Simulation summary

With LDA, we obtain for CaLa₂O₆V (space group R3̄, rhombohedral) a net spin moment of 0.1 μ_B/atom.
Calculations on Ag₂AlGd₂Y (space group I4mm, tetragonal) with PBEsol yield a net spin moment of 2.4 μ_B/atom.
Experimentally, Ni0.5Pt0.5 (alloy, Fm-3m) has a saturation moment per atom of 0.22 μB (average moment per atom). Calculations on NiPt (space group R3̄m, rhombohedral) with HSE06 yield a net spin moment of 0.7 μ_B/atom.
With LDA+U, we obtain for BrClH₄O₂V (space group Cm, monoclinic) (remark: not the ground state) a net spin moment of 0.3 μ_B/atom.
Calculations on F₆NaRu (space group R3̄, rhombohedral) (+1% isotropic strain within the (0001) plane) with r2SCAN+SOC yield a net spin moment of 0.4 μ_B/atom.
Calculations on Ni2Ag3 (space group R-3m) with rev-vdW-DF2 yield a net spin moment of 0.1 μ_B/atom.
With LDA, we obtain for O₄PV (space group I4₁/amd, tetragonal) a net spin moment of 0.3 μ_B/atom.
Calculations on Cr₂FeIr₉ (space group P3̄m1, trigonal) with PBEsol (remark: doubtful: two programs disagree under PBEsol) yield a net spin moment of 0.4 μ_B/atom.
With PBEsol+SOC, we obtain for Cu₄Mg₂PtRu (space group I4/mmm, tetragonal) a net spin moment of 0.0 μ_B/atom.
With PBEsol, we obtain for L10 AlMn (uniaxial strain ∥ [100]: +0.5%) a net spin moment of 1.1 μ_B/atom.
With LDA, we obtain for AlCo₂Fe₈Sn (space group I4/mmm, tetragonal) a net spin moment of 1.7 μ_B/atom.
Experiment gives GaMn3 (cubic D0_3, Fm-3m) a saturation moment per atom of 0.133 μB (film, 300 K, on V-buffered MgO, possible atomic disorder). Calculations on cubic GaMn₃ (space group Fm3̄m, cubic) with optB86b-vdW yield a net spin moment of 0.0 μ_B/atom.